DFT results

Task: estimate the GGA-PBEsol result for Ba2ZrTiO6 in P4/mmm (at 4 GPa).
Answer: calculated Eg^dir 2.306 eV

Q: What does WC give for MgCdSn2O6 in R3?
A: The harmonic average of the effective mass of holes over crystal directions is 2.208 m0.

Task: estimate the GGA-PBEsol result for magnesium sulfide in P6_3mc (-0.75% biaxial strain in the (11-20) plane).
Answer: volume 22.4 Å^3/atom
In experiments on unstrained MgS (Fm-3m), the volume is 17.61 Å³/atom (diffraction).

Task: estimate the PBE+D3 result for ordered Ge0.2Si0.8C in P3m1 (-0.5% biaxial strain in the (0001) plane).
Answer: harmonic average of the effective mass of holes over crystal directions 0.571 m0

Task: estimate the GGA-PBE result for ordered Hf0.4Zr0.6Se2 in I4/mmm.
Answer: formation energy -0.99 eV per atom

Task: estimate the GGA-PBEsol result for a sheet of WMoSe3S.
Answer: unit cell dimension a 3.238 Å, cell parameter along the b axis 5.606 Å, mean nearest-neighbour distance 2.458 Å and z_max − z_min of the atomic positions 3.389 Å

Q: What does GGA-PBE give for SrZrPd4Ga4 intermetallic in P4mm (-1.5% biaxial strain in the (001) plane)?
A: The strain perpendicular to the (001) plane is 2.133 %.

Q: What does SevenNet-l3i5 (machine-learned potential) give for a 2D sheet of ordered W0.5Mo0.5O3 (+3% biaxial strain in its plane)?
A: The ΔE vs. the undeformed cell is 27.34 meV per atom and the mean in-plane stress (σxx + σyy)/2 (negative in compression) is 7.630 N/m.

Task: estimate the GFN1-xTB (tight binding) result for Al3 As2 In2 P3 in R3m (+2.4% biaxial strain in the (0001) plane).
Answer: ΔE vs. the undeformed cell 9.900 meV per atom and half-trace of the in-plane stress tensor (compression negative) 2.679 GPa

Task: estimate the PBE0 result for YAlO3 in R32 (on the lattice of ScAlO3).
Answer: calculated Eg^dir 7.465 eV

Q: What does SCAN give for Cu2AuAl in F-43m (on the lattice of Cu2AuSn)?
A: The calculated energy gap is 0.00 eV.

Task: estimate the SevenNet-0 (machine-learned potential) result for Ag2TaNbO6 (silver tantalum niobium oxide) in R-3.
Answer: GH 53.52 GPa, Hill-averaged Young's modulus 144.9 GPa, elastic tensor component C11 248.4 GPa, elastic tensor component C12 114.3 GPa, elastic tensor component C13 132.3 GPa and elastic tensor component C33 232.0 GPa

Task: estimate the GGA-PBE result for Ge2 Hf1 O8 Sn1 in I-4.
Answer: electron band mass 0.26 m0

Task: estimate the r²SCAN result for SnWO5 (tin tungsten oxide) in Pm (+0.75% biaxial strain in the (010) plane).
Answer: calculated Eg^dir 1.522 eV

Task: estimate the GGA-PBEsol result for ordered Sn0.25Si0.75O2 in C2/m (Cm order).
Answer: volume 8.9 Å^3/atom

Task: estimate the GGA-PBEsol result for ordered Cd0.5Hg0.5Se in P3m1.
Answer: formation energy -0.37 eV per atom

Q: What does GGA-PBEsol give for YSc4In2N7 in R3m (-1% biaxial strain in the (11-20) plane)?
A: The calculated Eg^dir is 1.276 eV.

Q: What does GGA-PBE give for ordered Mg0.8Cd0.2S in R3m (on the lattice of Mg4CdSe5)?
A: The mean nearest-neighbour distance is 2.597 Å and the avg. NN distance at the S site (4 neighbors) is 2.613 Å.

Task: estimate the revPBE result for Pd2Ge in P63/mmc (at 6 GPa).
Answer: density of states N(E) averaged over approximately EF ± 0.2 eV 0.520 states/eV per atom

Task: estimate the PET-OMat-S (machine-learned potential) result for simple cubic tin.
Answer: bulk modulus K 47 GPa
When Sn (β-Sn (white), I41/amd) is measured, the bulk modulus is 56.6 GPa (295 K).

Task: estimate the GGA-PBE result for cesium thallium trichloride in Fm-3m.
Answer: volume 36.5 Å^3/atom

Task: estimate the LDA result for Mg4AuBi2Sb3 (magnesium gold bismuth antimonide) in Pm (+2.4% uniaxial strain along [100]).
Answer: calculated energy gap 0.00 eV

Q: What does GGA-PBE give for Co11 Ge1 Si4 in Pm-3m?
A: The volume is 11.0 Å^3/atom.

Task: estimate the LAK result for Si2GeC in Cm (at 8 GPa).
Answer: density of states N(E) averaged over approximately EF ± 0.2 eV 0.110 states/eV per atom